{"compound": "BaSbBr", "space_group": "No. 62", "method": "r²SCAN+rVV10", "theoretical band gap [eV]": 0.00}
{"compound": "ZrO2 (zirconium oxide)", "space_group": "No. 194", "method": "DFT (PBE)", "net magnetic moment μ [Bohr magnetons per atom]": 0.00}
{"compound": "MoSCl", "space_group": "F-43m", "method": "DFT (PBE)", "atomic volume [A^3/atom]": 19.6}
{"compound": "SrLuCuSe3 (strontium lutetium copper selenide)", "space_group": "No. 63", "method": "r²SCAN+rVV10", "density [g/cm^3]": 6.68, "ΔE vs. competing phases [meV per atom]": -36, "atomisation energy per atom [eV per atom]": 4.89}
{"compound": "Na4LiAu3O4", "space_group": "Cm", "method": "r²SCANh", "theoretical Eg (direct) [eV]": 3.04, "density [g/cm^3]": 6.38}
{"compound": "TeO2 (tellurium(IV) oxide)", "space_group": "No. 14", "method": "r2SCAN meta-GGA", "atomic volume [A^3/atom]": 16.1, "experimental value": "TeO2 (P41212): volume 14.70 Å³/atom (diffraction)"}
{"compound": "Cs2TaTe3 (cesium tantalum telluride)", "space_group": "No. 44", "method": "DFT (PBE)", "heat of formation [eV per atom]": -0.71}
{"compound": "CrVO4", "space_group": "P43", "method": "r²SCAN+U", "theoretical Eg (direct) [eV]": 0.91}
{"compound": "CuHS", "space_group": "No. 198", "method": "HSEsol", "theoretical Eg (direct) [eV]": 3.35, "density [g/cm^3]": 3.26, "ΔE vs. competing phases [meV per atom]": 6}
{"compound": "LaB3O6", "space_group": "P21", "method": "r2SCAN meta-GGA", "density [g/cm^3]": 5.00, "ΔE vs. competing phases [meV per atom]": 5, "atomisation energy per atom [eV per atom]": 6.93, "experimental value": "LaB3O6 (C2/c): density 4.219 g/cm³ (single crystal, calculated from X-ray cell)"}
{"compound": "rhombohedral double perovskite lanthanum nickel manganese oxide", "method": "r²SCAN+rVV10", "density [g/cm^3]": 7.08, "atomisation energy per atom [eV per atom]": 6.30}
{"compound": "Ni2O3 (dinickel trioxide)", "space_group": "No. 167", "method": "r2SCAN meta-GGA", "atomic volume [A^3/atom]": 8.9}